DFT results

rigid-ion Morse (force field) run on scheelite ZrGeO4, biaxial ε_∥ = +1.5%, (001) plane finished: mean atomic volume = 11 Å^3/atom; vs experimental value: unstrained ZrGeO4 (I41/a): volume = 10.41 Å³/atom (diffraction)
PET-OMat-S (machine-learned potential) run on intermetallic AuAgIn (P4/nmm) finished: mean atomic volume = 20 Å^3/atom
HSEsol run on intermetallic TaPt2 (Immm), at p = 6 GPa finished: mean atomic volume = 15 Å^3/atom; vs experimental value: TaPt2 (Cmcm) at ambient pressure: volume = 15.90 Å³/atom (diffraction)
SevenNet-0 (machine-learned potential) run on intermetallic Ag2In (Cmcm), biaxial ε_∥ = -1.5%, (001) plane finished: mean atomic volume = 19 Å^3/atom
PET-OMat-S (machine-learned potential) run on D022 NbPd3 (I4/mmm), biaxial ε_∥ = -1.5%, (110) plane finished: mean atomic volume = 15 Å^3/atom; vs experimental value: unstrained NbPd3 (I4/mmm): volume = 15.01 Å³/atom (diffraction)
MS2 run on TaAs (Immm) finished: mean atomic volume = 17 Å^3/atom
MACE-MPA-0+D3(BJ) (machine-learned potential) run on BaCO3 (R3m), biaxial ε_∥ = -1%, (0001) plane finished: mean atomic volume = 16 Å^3/atom; vs experimental value: unstrained BaCO3 (Pnma): volume = 15.23 Å³/atom (298 K, diffraction)
r2SCAN+D3(BJ)-ATM run on Ba2Cu2STeSe (Cm), biaxial ε_∥ = +1%, (001) plane finished: mean atomic volume = 26 Å^3/atom
PET-OMAD-S (machine-learned potential) run on LaY3P4 (lanthanum yttrium phosphide) (Pm-3m) finished: mean atomic volume = 23 Å^3/atom
GFN1-xTB (tight binding) run on In2AlGaP3As (Cm), biaxial ε_∥ = +0.5%, (010) plane finished: mean atomic volume = 24 Å^3/atom
vdW-DF run on K2NaI2Br (Immm) finished: mean atomic volume = 40 Å^3/atom
r2SCAN+rVV10 run on SnSi3Ge4 (P3m1) finished: mean atomic volume = 23 Å^3/atom
r2SCAN run on chalcopyrite CuGaS2 finished: mean atomic volume = 19 Å^3/atom; vs experimental value: volume = 18.72 Å³/atom (diffraction)
vdW-DF2 run on Ga2B2As3Sb (R3m) finished: mean atomic volume = 21 Å^3/atom
SCAN+rVV10 run on CuInTe2 (I-42d), -3% uniaxial strain along [100] finished: mean atomic volume = 29 Å^3/atom; vs experimental value: unstrained CuInTe2 (I-42d): volume = 29.33 Å³/atom (diffraction)
WC run on ReSTe (F-43m) finished: mean atomic volume = 21 Å^3/atom; vs experimental value: volume = 21.11 Å³/atom (296 K, diffraction)
r2SCAN run on rhombohedral BaBiO3, biaxial ε_∥ = +0.75%, (11-20) plane finished: mean atomic volume = 17 Å^3/atom; vs experimental value: unstrained BaBiO3 (R-3): volume = 16.52 Å³/atom (diffraction)
r2SCAN run on intermetallic Y2GaAg (Fm-3m) finished: mean atomic volume = 23 Å^3/atom
vdW-DF3-opt1 run on La2AsTe (R-3m) finished: mean atomic volume = 31 Å^3/atom
MACE-MPA-0 (machine-learned potential) run on Ba3In2O6 (I4/mmm), -1% biaxial strain in the (110) plane finished: mean atomic volume = 18 Å^3/atom; vs experimental value: unstrained Ba3In2O6 (I4/mmm): volume = 17.29 Å³/atom (diffraction)
EAM (force field) run on intermetallic CoAl3 (P4/mmm) finished: mean atomic volume = 15 Å^3/atom
PBEsol run on Hf2NbAlC4 (Pmmm) finished: mean atomic volume = 11 Å^3/atom
r2SCAN run on intermetallic CaLaPb6 (Fm-3m) finished: mean atomic volume = 30 Å^3/atom
HSE06 run on Ga3AlN2SbP (Cm) finished: mean atomic volume = 17 Å^3/atom
r2SCAN run on W5TiN6 (P-6m2) finished: mean atomic volume = 10 Å^3/atom
r2SCAN run on Al2SiO (I-42d) finished: mean atomic volume = 15 Å^3/atom
HSE06 run on Gd3AlC (Pm-3m), -2.4% biaxial strain in the (001) plane finished: mean atomic volume = 23 Å^3/atom
LDA run on Fe2AlSi (iron aluminum silicide) (P4/mmm) finished: mean atomic volume = 11 Å^3/atom
r2SCAN run on NaBiSe2 (sodium bismuth selenide) (R-3m) finished: mean atomic volume = 27 Å^3/atom
vdW-DF run on MgInIBrCl (Pmmm) finished: mean atomic volume = 34 Å^3/atom
r2SCAN run on intermetallic V4CrW (P2/m) finished: mean atomic volume = 13 Å^3/atom
MEAM (force field) run on intermetallic TiNi5 (Cmmm), -3% axial strain in the [001] direction finished: mean atomic volume = 12 Å^3/atom